Q: What does phonons alone in PBEsol, at 300 K give for Sc2GaAs (Cmcm)?
A: The electronic mean free path ℓ at T = 300 K is 6.7 nm.

Q: What does phonons alone in PBEsol, at 300 K give for Y2AsS (R-3m)?
A: The electronic mean free path ℓ at T = 300 K is 9.9 nm.

Task: estimate the phonons alone in PBEsol, at 300 K result for LaZnC (C2/m, monoclinic).
Answer: electronic mean free path ℓ at T = 300 K 2.6 nm

Task: estimate the phonons alone in PBEsol, at 300 K result for ZrGeTe (P4/nmm, tetragonal).
Answer: electronic mean free path ℓ at T = 300 K 11.2 nm

Q: What does phonons alone in r2SCAN, at 300 K give for Sc4O5 (I4/m, tetragonal)?
A: The electronic mean free path ℓ at T = 300 K is 5.0 nm and the resistivity due to electron-phonon scattering at 300 K is 30.07 μΩ-cm.

Task: estimate the the Boltzmann equation for a metal (on r2SCAN's electron-phonon coupling, with PBEsol's spin-orbit correction) result for A15 Ta3Sb.
Answer: electronic mean free path ℓ at T = 300 K 5.0 nm, resistivity due to electron-phonon scattering at 300 K 100.42 μΩ-cm, ρ(300 K) for 8 nm × 8 nm wire (r2SCAN, SOC-corrected where applicable) 135.0 μΩ-cm, electron transport relaxation time τtr at 300 K (Drude model, r2SCAN, incl. any SOC correction) 14.1 fs, resistivity anisotropy ρ_max/ρ_min (r2SCAN, with any spin-orbit correction) 1.00 and phonon-limited resistivity at 300 K along the most conductive direction (r2SCAN, with any spin-orbit correction) 100.42 μΩ-cm

Task: estimate the phonons alone in PBEsol, at 300 K result for ZrNb2C3 (P-3m1, trigonal).
Answer: electronic mean free path ℓ at T = 300 K 5.2 nm

Task: estimate the phonons alone in PBEsol, at 300 K result for TaSn2 (Fddd, orthorhombic).
Answer: electronic mean free path ℓ at T = 300 K 4.1 nm

Task: estimate the phonons alone in PBEsol, at 300 K result for CaGaGe (P63/mmc, hexagonal).
Answer: electronic mean free path ℓ at T = 300 K 8.2 nm

Task: estimate the phonons alone in PBEsol, at 300 K result for KAg3In2 (Cmcm, orthorhombic).
Answer: electronic mean free path ℓ at T = 300 K 7.7 nm

Q: What does phonons alone in PBEsol, at 300 K give for Sc3Se4 (Cmmm, orthorhombic)?
A: The electronic mean free path ℓ at T = 300 K is 9.9 nm.

Task: estimate the phonons alone in r2SCAN, at 300 K result for La2SbO (P4/nmm, tetragonal).
Answer: electronic mean free path ℓ at T = 300 K 5.2 nm

Q: What does the Boltzmann equation for a metal (on r2SCAN's electron-phonon coupling, with PBEsol's spin-orbit correction) give for Lu2NS (P63/mmc, hexagonal)?
A: The electronic mean free path ℓ at T = 300 K is 5.3 nm, the resistivity due to electron-phonon scattering at 300 K is 33.12 μΩ-cm, the ρ(300 K) for 8 nm × 8 nm wire (r2SCAN, SOC-corrected where applicable) is 34.2 μΩ-cm, the electron transport relaxation time τtr at 300 K (Drude model, r2SCAN, incl. any SOC correction) is 8.5 fs, the resistivity anisotropy ρ_max/ρ_min (r2SCAN, with any spin-orbit correction) is 5.54 and the phonon-limited resistivity at 300 K along the most conductive direction (r2SCAN, with any spin-orbit correction) is 24.07 μΩ-cm.

Task: estimate the phonons alone in PBEsol, at 300 K result for TiNb3C4 (Cmmm, orthorhombic).
Answer: electronic mean free path ℓ at T = 300 K 5.0 nm

Q: What does phonons alone in PBEsol, at 300 K give for YAgSn (P63mc, hexagonal)?
A: The electronic mean free path ℓ at T = 300 K is 26.7 nm.

Task: estimate the phonons alone in PBEsol, at 300 K result for Zr4BN3 (Pm-3m).
Answer: electronic mean free path ℓ at T = 300 K 7.1 nm

Task: estimate the phonons alone in r2SCAN, at 300 K result for Sc2CuSe (Cmcm, orthorhombic).
Answer: electronic mean free path ℓ at T = 300 K 4.5 nm and resistivity due to electron-phonon scattering at 300 K 44.99 μΩ-cm

Task: estimate the phonons alone in PBEsol, at 300 K result for Ni7Zn2Ga3 (Fmmm, orthorhombic).
Answer: electronic mean free path ℓ at T = 300 K 14.1 nm

Task: estimate the phonons alone in r2SCAN, at 300 K result for Nb4AlC3 MAX phase.
Answer: electronic mean free path ℓ at T = 300 K 5.6 nm and resistivity due to electron-phonon scattering at 300 K 42.42 μΩ-cm
In the lab, Nb4AlC3 (P63/mmc) shows a resistivity of 75 μΩ cm (polycrystal, 295 K).

Q: What does phonons alone in PBEsol, at 300 K give for Sc4As3S (Cmmm, orthorhombic)?
A: The electronic mean free path ℓ at T = 300 K is 13.5 nm.

Task: estimate the phonons alone in PBEsol, at 300 K result for Ta4N5 (I4/m, tetragonal).
Answer: electronic mean free path ℓ at T = 300 K 4.7 nm

Task: estimate the phonons alone in r2SCAN, at 300 K result for Nb3Cu (P4/nmm, tetragonal).
Answer: electronic mean free path ℓ at T = 300 K 3.9 nm and resistivity due to electron-phonon scattering at 300 K 25.19 μΩ-cm

Task: estimate the phonons alone in PBEsol, at 300 K result for CaPt4Si2 (P42/mnm).
Answer: electronic mean free path ℓ at T = 300 K 6.3 nm

Task: estimate the phonons alone in PBEsol, at 300 K result for D019 YAl3 (P63/mmc).
Answer: electronic mean free path ℓ at T = 300 K 9.9 nm